Computed values

Task: estimate the GW (G₀W₀@r2SCAN) result for orthorhombic TaVO$_5$ (Pnma, #62) (start: r²SCAN).
Answer: theoretical band gap 4.0 eV

Q: What does HSE give for Ga4Al2SbAs5 (P3m1)?
A: The theoretical band gap is 0.5 eV.

Q: What does HSE give for orthorhombic AlCrTi$_2$Ta$_2$O$_{12}$ (Cmmm, #65)?
A: The theoretical band gap is 3.6 eV.

Q: What does HSE give for monoclinic Ga(OH)$_2$Cl (C2/m, #12)?
A: The theoretical band gap is 5.5 eV.

Task: estimate the HSE result for Bi6MoO9Cl6 (C2/m).
Answer: theoretical band gap 3.2 eV

Task: estimate the r2SCAN+U result for Cs3VMo2(SO4)6 (P-3).
Answer: theoretical band gap 1.7 eV

Q: What does GW (G₀W₀@r2SCAN) give for cubic ZnIr$_2$S$_4$ (Fd$\bar{3}$m, #227) (start: r²SCAN)?
A: The theoretical band gap is 1.8 eV.

Task: estimate the HSE result for FeAlVO4 (Imma).
Answer: theoretical band gap 1.1 eV

Task: estimate the HSE06+D3 result for TaIBr3 (C2/m).
Answer: theoretical band gap 1.8 eV

Measurements on Cd0.5Ca0.5O (alloy, Fm-3m) find an optical gap of 2.83 eV.
Q: What does HSE give for tetragonal CaCdO$_2$ (I4$_1$/amd, #141)?
A: The theoretical band gap is 2.5 eV.

In the lab, Cu2CdSiS4 (wurtz-stannite, Pmn21) shows a band gap of 2.45 eV (300 K, indirect).
Task: estimate the r²SCAN result for Cu2CdSiS4 (I-42m).
Answer: theoretical band gap 1.4 eV

Task: estimate the HSE result for Zn5OS4 (Cmc21).
Answer: theoretical band gap 2.7 eV

Q: What does HSE give for hexagonal LiSr$_4$BiTe$_3$ (P6$_3$/mmc, #194)?
A: The theoretical band gap is 1.5 eV.

Q: What does r2SCAN+rVV10 give for monoclinic InSbO$_2$F$_4$ (P2$_1$/c, #14)?
A: The theoretical band gap is 2.0 eV.

Q: What does HSE give for monoclinic ZnSb$_2$F$_8$ (C2/m, #12)?
A: The theoretical band gap is 5.8 eV.

Q: What does HSE06+D3 give for Cs6Sb2Se7 (P21)?
A: The theoretical band gap is 2.3 eV.

Task: estimate the r²SCAN result for orthorhombic Li$_4$BaZn (Cmmm, #65).
Answer: theoretical band gap 0.0 eV

Q: What does HSE give for cubic radium telluride (Fm$\bar{3}$m, #225)?
A: The theoretical band gap is 2.5 eV.

Task: estimate the HSE result for monoclinic magnesium gallate (P2/c, #13).
Answer: theoretical band gap 4.7 eV

Task: estimate the G0W0 with spin-orbit coupling result for rhombohedral Mg$_2$SnSe$_2$I$_2$ (R$\bar{3}$m, #166).
Answer: theoretical band gap 2.1 eV

Task: estimate the r²SCAN result for V4Si9 (C222).
Answer: theoretical band gap 0.0 eV

Q: What does HSE give for monoclinic Mg$_2$RhSnSbO$_8$ (C2, #5)?
A: The theoretical band gap is 3.4 eV.

Task: estimate the HSE result for Na3Al(HPO4)(PO4)(OH) (C2/m).
Answer: theoretical band gap 6.5 eV

Q: What does rev-vdW-DF2 give for rhombohedral Hf$_2$CCl$_2$ (R$\bar{3}$m, #166)?
A: The theoretical band gap is 0.0 eV.